How well do first-principles methods describe Heusler Ni2TaAl?

Band gap: calculated: DFT (r2SCAN) 0.00 eV; vdW-DF3-opt1 0.00 eV; LAK 0.00 eV; HISS 0.00 eV; DFT (PBE) 0.00 eV; r²SCAN+rVV10 0.00 eV; v2-sregTM 0.00 eV; BEEF-vdW 0.00 eV; optB88-vdW 0.00 eV; DFT (LDA) 0.00 eV; BLYP 0.00 eV; DFT (PBEsol) 0.00 eV; AM05 0.00 eV; hybrid DFT (HSE06) 0.00 eV | measured: 0 eV (Heusler, a metal, no gap)
Lattice constant a: calculated: revPBE+D3 5.898 Å; r²SCAN0 5.903 Å; vdW-DF3-opt2 5.948 Å; PBE0 5.933 Å; DFT (LDA) 5.866 Å; DFT (r2SCAN) 5.935 Å; optB86b-vdW 5.949 Å; DFT (PBE) 5.986 Å; hybrid DFT (HSE06) 5.933 Å; HSE06+D3 5.854 Å; r²SCAN-L 5.959 Å; r²SCAN+D4 5.923 Å; LAK 6 Å; DFT (PBEsol) 5.92 Å | measured: 5.96 Å; 5.949 Å (Cu2MnAl type)
Debye temperature: calculated: hybrid DFT (HSE06) 373.9 K; EAM (force field) 237.9 K; PET-OMat-S (machine-learned potential) 325.1 K; DFT (r2SCAN) 356.1 K; DFT (PBEsol) 343.4 K | measured: 299 K (calorimetric, low-temperature specific heat)